Computed values

According to TM, ordered Cs0.5Rb0.5LaO2 (space group No. 187) has a formation energy per atom of -2.7 eV per atom.
According to r2SCAN, MgCd2S2Se (space group No. 119) (+0.8% isotropic strain within the (001) plane) has an atomic volume of 26 Å³ per atom.
At the HSE06 level, MoZn2Al (space group No. 123) (sheared by +4.5% between the [100] and [001] axes) shows a calculated energy gap of 0.0 eV.
At the PET-MAD-S 1.6 (machine-learned potential) level, Sr6Cu2AuBi3 (space group Immm) shows a bulk modulus B_0 of 30 GPa.
According to PET-OMat-S (machine-learned potential), MnAgZnIn (space group No. 99) (ε_[110] = -2.25%, uniaxial) (remark: doubtful: it relaxed to a cell whose proportions differ from the given one's by over 8%) has a ΔE vs. the undeformed cell of 1.988 meV/atom and a stress along the uniaxial loading direction (positive for tension) of -1.807 GPa.
At the LDA level, ordered Hg0.5Zn0.5Se0.75Te0.25 (space group No. 115) shows a stiffness matrix element C44 of 21.69 GPa, a Poisson's ratio ν_H in the Hill approximation of 0.364, a longitudinal sound velocity v_l (polycrystalline) of 3.433 km/s, a transverse elastic wave velocity in the polycrystal of 1.587 km/s and a θ_D from the mean sound velocity of 179.6 K.
According to PBEsol, ordered Ta3Mo0.5W1.5 (space group No. 38) has a bulk modulus B_0 of 244 GPa.
According to PBEsol, CuAu-I ordered InGaAs2 (space group P-4m2) (+3% uniaxial strain along [001]) has a ΔE vs. the undeformed cell of 4.370 meV/atom and a stress along the uniaxial loading direction (positive for tension) of 1.929 GPa.
According to PET-OMAD-S (machine-learned potential), Al6AsP2Sb3 (space group No. 12) (remark: without LO-TO splitting) has a highest Γ-point phonon frequency of 302 cm⁻¹.
At the HSE06 level, W4CuAl5 (space group No. 123) (remark: doubtful: it includes the strain energy of another functional's geometry) shows a formation energy per atom of 0.2 eV per atom.
According to PET-MAD-S 1.6 (machine-learned potential), MgHfRuCu (space group No. 216) has a lowest q = 0 optical phonon frequency ν_opt (minus sign if imaginary) of 153.7 cm⁻¹.
At the LDA level, SnSe (stannous selenide) (space group No. 11) (remark: doubtful) shows an atomic volume of 25 Å³ per atom. In the lab, SnSe (Fm-3m) shows a volume of 27.27 Å³/atom (diffraction).
At the rev-vdW-DF2 level, rhombohedral moly disulfide shows an atomic volume of 18 Å³ per atom. Experimentally, it has a volume of 17.61 Å³/atom (diffraction).
At the HSE06 level, ordered Sr0.5Ca0.5Cd (space group No. 38) shows an average DOS within approximately ±0.2 eV of the Fermi level of 0.677 states/eV per atom and a mean magnitude of the group velocity on the Fermi surface of 5.138 10⁵ m/s.
According to PET-OMAD-S (machine-learned potential), NaPt2Se3 (space group R-3m) has a lowest q = 0 optical phonon frequency ν_opt (minus sign if imaginary) of 61.06 cm⁻¹.
According to PBEsol, Ta4V2C3 (space group No. 156) (remark: without LO-TO splitting) has a highest Γ-point phonon frequency of 687 cm⁻¹.
According to PBEsol, WAl2Cu (space group No. 123) has a ρ × λ (directional average) of 8.323 10⁻¹⁶ Ω m², a product of resistivity and electron mean free path in the ab plane of 8.041 10⁻¹⁶ Ω m², a bulk resistivity × MFP, c direction of 8.950 10⁻¹⁶ Ω m², a Poisson's ratio ν_H in the Hill approximation of 0.342, a longitudinal sound velocity v_l (polycrystalline) of 5.219 km/s and a transverse elastic wave velocity in the polycrystal of 2.558 km/s.
At the r2SCAN level, ordered Sn0.2Si0.8 (space group No. 12) shows an atomic volume of 23 Å³ per atom.
At the r2SCAN level, ZnAl2O4 (zinc aluminate) (space group No. 63) shows an atomic volume of 9 Å³ per atom. As measured, ZnAl2O4 (Fd-3m) has a volume of 9.44 Å³/atom (diffraction).
According to r2SCAN, CsGaSe2 (space group C2/c) (at 0.5 GPa) has a static relative permittivity of 8.
According to r2SCAN, Sc2AlN3 (space group No. 71) (ε_[001] = -1.5%, uniaxial) has an atomic volume of 10 Å³ per atom.
According to HSE06, CsHS (cesium bisulfide) (space group No. 107) has a calculated minimum direct band gap of 3.968 eV.
At the HSE06 level, CsS (space group P-6m2) shows an atomic volume of 40 Å³ per atom. In the lab, CsS (Immm) shows a volume of 43.97 Å³/atom (diffraction).
According to HISS, Cs4Cu3Ag (space group No. 25) (+2% isotropic strain within the (001) plane) has an atomic volume of 44 Å³ per atom.